| Crystal | Space group | System | experiment | Functional | Remark | Result |
|---|---|---|---|---|---|---|
| FePdPt2 | Pmmm | - | - | PBEsol | - | density of states within about 0.4 eV of the Fermi level 1.006 states/eV per atom; largest spin moment on one atom 3.223 μB |
| monoclinic VPtTe₄ | P2/m, no. 10 | - | - | PBE+D3(BJ) | - | volume 25 Å³ per atom |
| orthorhombic SnPbS₂ | Imma, no. 74 | - | - | PBE | - | energy relative to the P4/mmm order -0.578 meV/atom |
| trigonal In₃GaSe₃S | P3m1, no. 156 | P = 8 GPa | - | PBE+D3(BJ) | - | lattice constant a 3.743 Å; lattice constant c 15.24 Å; density 6.136 g/cm³; mean distance to the nearest neighbour 2.511 Å; shortest distance from Se to its first shell of neighbours 2.441 Å; longest distance from Se to its first shell of neighbours 2.578 Å |
| hexagonal SiGe | P-6m2, no. 187 | - | - | r²SCAN | - | shear modulus (Hill average) 62.74 GPa; Young's modulus (Hill average) 150.8 GPa; elastic constant C11 179.4 GPa; elastic constant C12 45.06 GPa; elastic constant C13 26.68 GPa |
| tetragonal KMnP | P4/nmm, no. 129 | (001) biaxial strain, ε = +1.5% | unstrained KMnP (P4/nmm): ordered moment 3.96 μB (powder, for Mn, 12 K, neutron diffraction) | LDA | not the ground state | density of states within about 0.2 eV of the Fermi level 0.864 states/eV per atom; spin polarisation near the Fermi level -52.59 %; largest spin moment on one atom 1.687 μB |
| Cs4SnPbCl12 | P4/mmm | - | - | AM05 | doubtful: it includes the strain energy of another functional's geometry | formation energy -1.4 eV per atom |
| GeSb₂Te₄ | - | nanosheet, +4% uniaxial strain along the shortest lattice vector | - | PBE | doubtful: the gap is so narrow that the bands may be crossed or inverted | calculated band gap 0.1 eV |
| tetragonal ZnBiAlS₄ | I-4, no. 82 | - | - | PET-MAD-S 1.6+D3(BJ) (machine-learned potential) | - | volume 24 Å³ per atom |
| tetragonal CuFe₇C₂ | P4/mmm, no. 123 | (001) biaxial strain, ε = -1% | - | LDA | - | spin polarisation near the Fermi level -25.74 %; largest spin moment on one atom 2.934 μB; mean in-plane stress, positive in tension -6.003 GPa |
| rhombohedral AgNiAsI | R3m, no. 160 | - | - | PET-OMat-S (machine-learned potential) | - | bulk modulus 56 GPa |
| tetragonal GeSi₅N₈ | I-4, no. 82 | - | - | LDA | doubtful: it includes the strain energy of another functional's geometry | formation energy -1.2 eV per atom |
| AlBSb2 | R3m | - | - | PET-MAD-S 1.6 (machine-learned potential) | - | volume 24 Å³ per atom |
| monoclinic Hf₂ZrS₆ | C2/m, no. 12 | (001) biaxial strain, ε = +1% | - | HSE06@PBE | - | calculated band gap 1.7 eV |
| tetragonal BeCdZn₆S₈ | P-42m, no. 111 | - | - | r²SCAN | - | calculated smallest direct gap 2.616 eV |
| orthorhombic LiLaRu₂O₆ | Imm2, no. 44 | - | - | MACE-MPA-0 (machine-learned potential) | - | lowest optical phonon at the zone centre (negative if imaginary) 75.76 cm⁻¹ |